Computed values

Formula, Symmetry, Theory, Remark, Longitudinal speed of sound in a polycrystal [km/s], Transverse speed of sound in a polycrystal [km/s], Elastic Debye temperature [K], experiment
In4GaSb2As3, Cm, SevenNet-0 (machine-learned potential), -, 3.412, 1.692, 180.0, -
Ge, -, PET-OMat-S (machine-learned potential), -, 4.708, 2.888, 329.1, "longitudinal speed of sound 5.32 km/s, transverse speed of sound 3.1 km/s (293 K), Debye temperature 374 K (compiled low-temperature limit)"
ordered Al0.2In0.8As0.6Sb0.4, "Cm, no. 8", PET-MAD-S 1.6 (machine-learned potential), -, 4.007, 2.180, 234.0, -
rock-salt TiN, Fm-3m, PET-OMAD-S (machine-learned potential), -, 9.546, 5.481, 862.5, "longitudinal speed of sound 9.4 km/s (Brillouin scattering), transverse speed of sound 5.72 km/s (Brillouin scattering), Debye temperature 636 K (B1, calorimetric, computed per mole of metal atoms only, low-temperature specific heat)"
cubic CsPbF3, Pm-3m, PBEsol, -, 3.507, 1.780, 212.2, -
Na3SbS4, "I-43m, no. 217", PBE, doubtful: the cell is unstable against strain in DFT, 3.495, 1.818, 209.8, -
B4AlSb2As3, "Imm2, no. 44", PET-OMAD-S (machine-learned potential), -, 6.082, 3.675, 471.0, -
ordered Li2Se0.75S0.25, "Pm-3m, no. 221", PBE, -, 5.299, 3.285, 416.4, -
ordered In0.25Ga0.75As0.25P0.25Sb0.5, "Cm, no. 8", SevenNet-0 (machine-learned potential), -, 3.678, 1.877, 207.7, -
zinc-blende GaAs, F-43m, PBE, -, 4.764, 2.822, 323.8, "longitudinal speed of sound 5.12 km/s, transverse speed of sound 3.35 km/s (300 K), Debye temperature 356 K (210 K, calorimetric)"
β-CoAl, -, PET-MAD-S 1.6 (machine-learned potential), -, 7.444, 4.751, 694.4, "Debye temperature 630 K (calorimetric, adiabatic low-temperature calorimetry)"
Sc3In4GaBAl3N12, P3, PBEsol, -, 7.068, 3.643, 523.4, -
LiAgS, "F-43m, no. 216", PBE+D3, -, 4.143, 1.898, 246.8, -
cubic SrSnO3, Pm-3m, PBEsol, -, 6.717, 3.880, 540.7, -
ordered In0.625Ga0.125Al0.25P0.75Sb0.25, "Pm, no. 6", MACE-MPA-0+D3(BJ) (machine-learned potential), -, 4.569, 2.186, 248.8, -
ordered Cd0.25Mg0.5Zn0.25O, "Pm, no. 6", PBEsol, -, 5.987, 2.743, 392.7, -
ordered In0.6Ga0.2Al0.2P, "Imm2, no. 44", PBEsol, -, 5.389, 2.971, 345.5, -
ordered La2Hf1.5Zr0.5O7, "R-3m, no. 166", PBE, -, 6.122, 3.431, 466.6, -
GaScZnO4, "Imma, no. 74", r²SCAN+D3(BJ), -, 7.356, 3.859, 577.8, -
AlSb, -, PBE, -, 4.637, 2.656, 282.4, "longitudinal speed of sound 4.91 km/s, transverse speed of sound 2.84 km/s, Debye temperature 292 K (zincblende, 300 K)"
ordered Sn0.5Si0.5Ge2N4, "Pm, no. 6", PBEsol, -, 6.677, 3.639, 519.6, -
ScKRb2H6, "Fm-3m, no. 225", PET-MAD-S 1.6 (machine-learned potential), -, 4.271, 2.662, 330.3, -
Al2In4SbAs4P, P1, PBEsol, -, 4.445, 2.423, 269.1, -
ordered Cd0.5Hg0.25Zn0.25S, "Amm2, no. 38", PBEsol, -, 4.066, 1.895, 221.8, -